First-principles data

compound	symmetry	method	volume [Å³ per atom]	lab value
IrSn2 intermetallic	Fm-3m	r2SCAN	21.5	volume 21.22 Å³/atom (diffraction)